Calculated properties

[PET-OMat-S (machine-learned potential)] AlB2-type VB2: cell volume per atom = 7.9 Å³ per atom [experimental value: volume 7.93 Å³/atom (295 K, diffraction)]
[r²SCAN] ordered Ba0.5Sr0.5Al0.5Ga1.5O4 in P3: crystallographic density Dx = 4.884 g cm⁻³, average nearest-neighbor distance = 1.936 Å, lattice parameter a = 5.353 Å, c-axis lattice parameter = 8.069 Å, average distance between Al and its 4 nearest neighbours = 1.762 Å, average distance between Ga and its 4 nearest neighbours = 1.838 Å